Simulation summary

When LaBiRuAlO6 [No. 146] is calculated with SevenNet-0 (machine-learned potential), the volume per atom is 12.1 Å³/atom.
When YCu2Zn3 [P6/mmm] is calculated with LDA, the volume per atom is 14.8 Å³/atom.
When Pb3SeTe2 [P-3m1] is calculated with PBEsol, the volume per atom is 31.7 Å³/atom.
When Hf2C [No. 164] is calculated with r2SCAN-L, the volume per atom is 16.4 Å³/atom.
When half-Heusler TiPtGe [F-43m] is calculated with optB88-vdW, the volume per atom is 18.0 Å³/atom.
We ran LDA on Cu2ZnGeSe2S2 [C2] and found that its volume per atom is 19.2 Å³/atom.
When NbCu2 [No. 191] is calculated with HSE06, the volume per atom is 13.7 Å³/atom.
When LiSnAs [R-3m] (-2% biaxial strain in the (10-10) plane) is calculated with LAK, the volume per atom is 23.7 Å³/atom.
When In2B2AsSb3 [No. 115] is calculated with MS1, the volume per atom is 24.4 Å³/atom.
We ran optPBE-vdW on niobium ditelluride (NbTe2) [No. 160] and found that its volume per atom is 28.2 Å³/atom. Experimentally, NbTe2 (C2/m) has a volume of 26.20 Å³/atom (diffraction).
When Sc4GaAlN6 [Amm2] is calculated with PET-OMat-S (machine-learned potential), the volume per atom is 10.9 Å³/atom.
We ran MS-PBEl on TiMo2Ru3 [No. 123] and found that its volume per atom is 14.5 Å³/atom.
When Cs2Cd2SSe2 [No. 12] is calculated with mBEEF, the volume per atom is 35.0 Å³/atom.
When Ti2WC2Si [No. 156] is calculated with vdW-DF2, the volume per atom is 12.7 Å³/atom.
When InGaSb2 [No. 25] is calculated with HSE06, the volume per atom is 25.6 Å³/atom.
We ran PET-OMat-S (machine-learned potential) on SrRu2GeAs [I4mm] and found that its volume per atom is 19.7 Å³/atom.